Calculated properties

HSE06 gives orthorhombic AlCuPtPd (space group Fmmm) a volume of 13.7 Å³/atom.
PBEsol predicts that tetragonal MnCrTa4 (space group P4/mmm) has a volume of 15.4 Å³/atom.
HSE06 gives orthorhombic InCuSbS4 (space group Imma) a volume of 21.3 Å³/atom.
Experiment gives CuAl2 (I4/mcm) a volume of 14.96 Å³/atom (diffraction). PET-OMat-S (machine-learned potential) gives theta-CuAl2 a volume of 14.9 Å³/atom.
Experimentally, Zn2SiO4 (R-3) has a volume of 12.42 Å³/atom (diffraction). MACE-MPA-0 (machine-learned potential) predicts that tetragonal zinc silicate (space group I-42m) has a volume of 12.9 Å³/atom.
SevenNet-l3i5 (machine-learned potential) gives monoclinic ordered Cs0.5K1.5ScInO4 (space group C2/m) a volume of 15.3 Å³/atom.
r2SCAN+rVV10 gives monoclinic LaCN2F (space group P21/m) a volume of 13.3 Å³/atom.
vdW-DF-cx predicts that monoclinic AgCl4 (space group C2/m) has a volume of 28.8 Å³/atom.
r2SCAN predicts that Ag3Al4 (space group R-3m) has a volume of 16.4 Å³/atom.
PBEsol predicts that InPd4Sb3 (space group Imm2) has a volume of 19.9 Å³/atom.
HSE06+D3 gives triclinic ordered Al0.125In0.125Ga0.75Te0.5Se0.5 (space group P1) a volume of 28.7 Å³/atom.
Measurements on MnNaRb2F6 (I4/mmm) find a volume of 15.15 Å³/atom (diffraction). r2SCAN gives tetragonal MnNaRb2F6 (space group I4/mmm) a volume of 15.0 Å³/atom.
WC predicts that monoclinic BeCd5S3Te3 (space group Cm) has a volume of 26.7 Å³/atom.
PBEsol predicts that monoclinic SnTiS4 (space group P21/c) has a volume of 18.9 Å³/atom.
r2SCAN predicts that tetragonal ordered PtSe0.5S0.5 (space group P42) has a volume of 18.6 Å³/atom.
HSE06 gives tetragonal GaIr2Ca2Si (space group P4mm) a volume of 20.4 Å³/atom.
r2SCAN predicts that rhombohedral NiCu3Te3Se (space group R3m) has a volume of 23.0 Å³/atom.
r2SCAN predicts that triclinic SnAu4Pd (space group P-1) has a volume of 17.9 Å³/atom.
HSE06 gives tetragonal PbAgCs2BrCl5 (space group I4) a volume of 32.2 Å³/atom.
In the lab, Sn2V (Fddd) shows a volume of 20.24 Å³/atom (diffraction). r2SCAN predicts that hexagonal Sn2V (space group P6222) (remark: doubtful) has a volume of 19.7 Å³/atom.
Experiment gives Mg2Ga (P-62c) a volume of 20.15 Å³/atom (diffraction). MS2 gives Mg2Ga (space group P63/mmc) a volume of 20.3 Å³/atom.
r2SCAN+D3(BJ) gives triclinic ordered AlTeBr0.5I0.5 (space group P1) a volume of 35.9 Å³/atom.
PBEsol gives SrNi2Si2N (space group I4/mmm) a volume of 14.2 Å³/atom.
MACE-MPA-0 (machine-learned potential) gives cubic Ir3Mn (space group Pm-3m) a volume of 14.1 Å³/atom.
r2SCAN gives tetragonal ordered W0.5Mo0.5Si (space group P4mm) a volume of 14.0 Å³/atom.
r2SCAN gives tetragonal Cu2Pd3 (space group P4/mmm) a volume of 13.6 Å³/atom.
PBEsol gives tetragonal AlCu3Te4 (space group I-42m) a volume of 25.6 Å³/atom.
PBEsol predicts that rhombohedral ordered In0.25Al0.75As0.5Sb0.5 (space group R3m) has a volume of 27.3 Å³/atom.
PET-OMat-S (machine-learned potential) gives tetragonal Zr4N3 (space group I4/mmm) a volume of 13.9 Å³/atom.
r2SCAN predicts that cubic Ag12Pt3Ga (space group Im-3m) has a volume of 16.7 Å³/atom.
TM gives monoclinic PdCs2Te2 (space group C2/m) a volume of 37.5 Å³/atom.
PET-OMAD-S (machine-learned potential) gives Mg4Hf4Cu3AgIn4 (space group P-43m) a volume of 18.7 Å³/atom.